Simulation summary

Crystal, Space group, observed, Functional, Result
clinopyroxene MgGeO3, C2/c, -, r2SCAN, G 74 GPa; tensile modulus 186 GPa
Sc3TaC4, Pm-3m, -, r2SCAN, calculated E_g 0.0 eV
Na2Mg(CO3)2, R-3, "bulk modulus = 68.6 GPa (single crystal, synchrotron single-crystal XRD in a diamond-anvil cell)", r2SCAN+rVV10, K_0 81 GPa
VO2, Pbca, V2O4 (P21/c): formation enthalpy = -342 kcal/mol (298 K), r2SCAN+U, enthalpy of formation -2.5 eV/atom
BaZnS2, C2/c, -, r2SCAN, crystallographic density D_x 4.41 g/cm³; decomposition energy ΔE_d (compound minus competing phases) 98 meV atom⁻¹; cohesive energy (E_coh) 3.97 eV/atom
Cs2LiAlF6, R-3m, -, PBEsol, volume per atom 15 A^3/atom
ScNiGe, Pnma, -, r2SCAN, enthalpy of formation -0.8 eV/atom
C2N2SBr2, P2_1/m, -, r2SCAN, crystallographic density D_x 2.48 g/cm³; decomposition energy ΔE_d (compound minus competing phases) 288 meV atom⁻¹; cohesive energy (E_coh) 4.09 eV/atom